DFT-PBEsol predicts that In5 Sn1 in No. 155 (+2% (0001) biaxial strain, out-of-plane dimension fixed) (remark: doubtful: the k-mesh, or the interpolation on it, may be too coarse) has a D(E) averaged from about 0.2 eV below to about 0.2 eV above EF of 0.501 states/eV per atom.

DFT-r2SCAN predicts that σ-Ta₂Al in No. 136 (under 7.5 GPa pressure) has a D(E) averaged from about 0.4 eV below to about 0.4 eV above EF of 0.553 states/eV per atom.

DFT-PBEsol gives Cd5ZnP2BiAs in Amm2 (-1.5% biaxial strain in the (001) plane) (remark: doubtful) a D(E) averaged from about 0.2 eV below to about 0.2 eV above EF of 0.089 states/eV per atom.

DFT-PBE gives S4 Ti1 V1 in No. 164 (cell parameters taken from TiSnS₄) (remark: doubtful) a D(E) averaged from about 0.2 eV below to about 0.2 eV above EF of 0.417 states/eV per atom and a spin polarization near EF of 79.09 %.

MACE-MPA-0 (machine-learned potential) gives Al3 As1 Ga2 N4 in No. 44 an enthalpy of formation of -0.78 eV atom⁻¹.

DFT (LDA) gives Al1 Ga2 S3 Se3 Tl3 in No. 8 a mean atomic volume of 24.7 Å^3/atom.

DFT-PBEsol predicts that Al1 Cu3 Fe1 Pd3 in No. 115 (+2.4% equibiaxial strain in (001)) has a calculated energy band gap of 0.00 eV.

SevenNet-l3i5 (machine-learned potential) predicts that O3 Ti1 Y1 in No. 167 has a mean atomic volume of 11.8 Å^3/atom. Experiment gives O3 Ti1 Y1 (Pnma) a volume of 11.55 Å³/atom (293 K, diffraction).

DFT-r2SCAN predicts that Cs1 S3 Ta1 in No. 186 has an enthalpy of formation of -1.36 eV atom⁻¹.

Stillinger-Weber (force field) predicts that Cd5 S4 Se1 in No. 44 (uniaxial strain ε = -1.2% along [001]) has a mean atomic volume of 25.2 Å^3/atom.

Stillinger-Weber (force field) gives Hg2 Se1 Te1 in No. 115 (remark: without LO-TO splitting) a highest-frequency Γ mode without LO–TO splitting of 205 1/cm.

DFT-PBEsol gives Mg1 Pb1 Se1 Te1 in No. 160 an electron effective mass of 0.31 m₀.

MACE-MPA-0 (machine-learned potential) gives Co6 Fe5 Ti1 in No. 10 a bulk modulus B of 200 GPa.

LAK predicts that Ge1 Sn1 in No. 187 (+3% equibiaxial strain in (11-20)) has a D(E) averaged from about 0.2 eV below to about 0.2 eV above EF of 0.018 states/eV per atom.

DFT-PBE predicts that Co3 Fe2 Ni3 in No. 166 has a D(E) averaged from about 0.2 eV below to about 0.2 eV above EF of 1.446 states/eV per atom, a spin polarization near EF of -79.04 % and a highest spin moment of any atom of 2.735 μ_B.

HSE06@PBE predicts that In2 P2 Sr1 in No. 194 (uniaxial strain ε = +3% along [0001]) has a calculated smallest direct gap of 1.147 eV.